Computed values

Q: What does PET-OMat-S (machine-learned potential) give for PtAg2Sn4 (C2/m)?
A: The GH is 20.83 GPa, the Hill-averaged Young's modulus is 56.55 GPa, the Hill-averaged Poisson ratio is 0.358, the polycrystalline P-wave velocity is 3.223 km s⁻¹, the vt (polycrystal) is 1.518 km s⁻¹ and the Debye temperature ΘD from the average sound velocity is 178.2 K.

Q: What does DFT-LDA give for Na2Nb2Se3Te (P3m1)?
A: The hole effective mass (harmonic mean over directions) is 0.764 m₀.

Q: What does r²SCAN+SOC give for Cu3HgZn (C2/c, monoclinic) (remark: doubtful: it includes the strain energy of another functional's geometry)?
A: The formation energy per atom is 0.04 eV per atom.

Q: What does r2SCAN meta-GGA give for NiAs-type AlAs (P63/mmc, hexagonal) (+1% uniaxial deformation along [0001])?
A: The cell volume per atom is 18.1 Å3/atom.
As measured, unstrained AlAs (F-43m) has a volume of 22.67 Å³/atom (diffraction).

Q: What does r2SCAN meta-GGA give for PbBeZn2Se4 (P3m1)?
A: The average electron effective mass is 1.12 m₀.

Q: What does MACE-MPA-0 (machine-learned potential) give for Pt6SiSb (P4/mmm, tetragonal)?
A: The cell volume per atom is 16.0 Å3/atom.

Q: What does SCAN0 give for AgGaS2 (R-3m, rhombohedral)?
A: The computed minimum direct band gap is 3.383 eV.
Experiment gives AgGaS2 (chalcopyrite, I-42d) a band gap of 2.64 eV.

Q: What does r2SCAN meta-GGA give for FeSi-type RuSi (P213, cubic)?
A: The cell volume per atom is 13.0 Å3/atom.

Q: What does WC give for MnNiGe (P63/mmc) (spins 90° spiral)?
A: The maximum spin magnetic moment on a single atom is 2.819 Bohr magnetons.

Task: estimate the DFT (PBEsol) result for Ca2ScAgS4 (P2/m, monoclinic) (+2.4% uniaxial deformation along [100]) (remark: doubtful: the gap is so narrow that the bands may be inverted).
Answer: hole effective mass (harmonic mean over directions) 0.531 m₀

Q: What does r2SCAN meta-GGA give for Au2InSb2 (P63/mmc)?
A: The formation energy per atom is -0.04 eV per atom.

Task: estimate the r2SCAN meta-GGA result for Li5HCl4 (I4/mmm, tetragonal) (-1% uniaxial deformation along [110]).
Answer: strain-induced change in total energy 0.381 meV/atom and axial stress under uniaxial loading (tensile positive) -0.590 GPa